Calculated properties

CoFe (R-3m) / PBE / total magnetic moment per atom 2.09 μ_B/atom; vs experimental value: Fe0.5Co0.5 (Pm-3m): saturation moment per atom = 2.42 μB (magnetization)